{"compound": "GeSSe", "system": "freestanding sheet", "method": "SCAN", "wavenumber of the lowest-lying optical phonon at the Brillouin zone centre (negative if imaginary) [cm⁻¹]": 141.3}
{"compound": "rock salt titanium carbide", "system": "+3% (111) biaxial strain", "method": "r2SCAN", "wavenumber of the lowest-lying optical phonon at the Brillouin zone centre (negative if imaginary) [cm⁻¹]": 434.9}
{"compound": "trigonal MoN2Nb", "space_group": "No. 164", "system": "-3% [0001] uniaxial strain, lateral dimensions fixed", "method": "PBEsol", "remark": "doubtful", "E_strain [meV per atom]": 25.77}
{"compound": "orthorhombic silicon carbide (SiC)", "space_group": "No. 44", "experimental value": "SiC (R3m): volume 10.35 Å³/atom (diffraction)", "method": "PET-OMAD-S (machine-learned potential)", "mean atomic volume [Å^3/atom]": 11.2}
{"compound": "cubic HgLi", "space_group": "No. 221", "system": "using the LiMg cell parameters", "method": "PET-MAD-S 1.6 (machine-learned potential)", "bulk modulus B [GPa]": 19}
{"compound": "NiCu5", "space_group": "C2/m", "method": "r2SCAN", "DOS within ~0.2 eV of EF [states/eV per atom]": 0.396}
{"compound": "inverse perovskite CInSc3", "method": "PET-OMat-S (machine-learned potential)", "longitudinal acoustic velocity (polycrystalline average) [km s⁻¹]": 6.636, "polycrystalline transverse sound velocity [km s⁻¹]": 4.184, "θD from elastic constants [K]": 514.5}
{"compound": "tetragonal MgO2Sn", "space_group": "No. 129", "method": "r2SCAN+D3(BJ)", "hole effective mass (harmonic mean over directions) [mₑ]": 0.690}
{"compound": "cubic hafnium(IV) nitride", "space_group": "No. 220", "system": "+2% (111) biaxial strain", "experimental value": "unstrained Hf3N4 (I-43d): volume 10.75 Å³/atom (diffraction)", "method": "PET-MAD-S 1.6 (machine-learned potential)", "mean atomic volume [Å^3/atom]": 11.0}
{"compound": "monoclinic CO8Si2Sn", "space_group": "No. 5", "system": "-1.5% (010) biaxial strain", "method": "PBE", "remark": "doubtful", "hole effective mass (harmonic mean over directions) [mₑ]": 3.436}
{"compound": "monoclinic GaInTe4Zn", "space_group": "No. 5", "system": "+3% (001) biaxial strain", "method": "r2SCAN", "longest In bond length in the first coordination shell [Å]": 2.844, "ε⊥ (normal to the (001) plane) [%]": -1.120}
{"compound": "NbP", "space_group": "P63/mmc", "system": "started as wurtzite", "method": "r2SCAN", "remark": "doubtful: the k-mesh, or the interpolation on it, may be too coarse", "DOS within ~0.2 eV of EF [states/eV per atom]": 0.513, "avg. Fermi velocity vF [10⁵ m/s]": 3.586}
{"compound": "beta-quartz GeO2", "space_group": "P6222", "experimental value": "GeO2 (P42/mnm): volume 9.26 Å³/atom (diffraction)", "method": "SevenNet-0+D3(BJ) (machine-learned potential)", "mean atomic volume [Å^3/atom]": 16.5}
{"compound": "HfZrV2Si2Ge2", "space_group": "Pmm2", "system": "-2.25% uniaxial strain along [001]", "method": "PBEsol", "DOS within ~0.4 eV of EF [states/eV per atom]": 0.785, "σ (uniaxial, tension positive) [GPa]": -0.898}
{"compound": "C15 HfZn2", "space_group": "No. 227", "experimental value": "a = 7.32 Å (diffraction)", "method": "PBE", "D_calc [g/cm^3]": 10.36, "avg. NN distance rNN [Å]": 2.747, "a [Å]": 7.346, "average of the 16 shortest interatomic distances from the Hf site [Å]": 3.079}
{"compound": "orthorhombic NiO4Tl2", "space_group": "No. 62", "method": "PBE+U", "calculated lowest unoccupied minus highest occupied band energy on the Brillouin-zone sampling grid (can exceed the band gap, 0 if smaller than 0.1 eV) [eV]": 0.00}
{"compound": "rhombohedral AgCl2Li", "space_group": "No. 166", "method": "PBE+D3", "mean atomic volume [Å^3/atom]": 19.2}
{"compound": "magnesium metagermanate ilmenite", "experimental value": "volume 9.67 Å³/atom (diffraction)", "method": "LDA", "mean atomic volume [Å^3/atom]": 9.4}
{"compound": "tetragonal CuW", "space_group": "No. 129", "method": "PBEsol", "DOS within ~0.2 eV of EF [states/eV per atom]": 0.534, "avg. Fermi velocity vF [10⁵ m/s]": 3.972, "direction-averaged Drude plasma frequency [eV]": 4.716, "in-plane Drude plasma frequency [eV]": 5.119, "intraband plasma frequency ωp (E ∥ c) [eV]": 3.783, "mean ρ0 × λ over crystal directions [10⁻¹⁶ Ω m²]": 11.93}
{"compound": "B2 MgSc", "space_group": "No. 221", "system": "-2% [110] uniaxial strain", "method": "r2SCAN+rVV10", "mean atomic volume [Å^3/atom]": 22.9}
{"compound": "EuGeN2", "space_group": "P3m1", "system": "+1% biaxial strain in the (0001) plane", "method": "PBEsol", "mean atomic volume [Å^3/atom]": 15.5}
{"compound": "tetragonal O6RuSnSr2", "space_group": "No. 87", "method": "PBEsol", "formation energy per atom [eV/atom]": -2.06}
{"compound": "K2AgFeF6", "space_group": "Fm-3m", "system": "-2% uniaxial strain along [111]", "method": "PBE+U", "remark": "not the ground state", "magnetic moment per atom [Bohr magnetons per atom]": 0.50}
{"compound": "cubic KTO (KTaO3)", "space_group": "No. 221", "system": "+0.8% (111) biaxial strain", "experimental value": "unstrained KTaO3 (perovskite, Pm-3m): electron mass 0.8 m_e (density-of-states, Seebeck coefficient)", "method": "revPBE", "remark": "doubtful: the result may have an error that comes from the set-up or the analysis", "average electron effective mass [mₑ]": 0.42}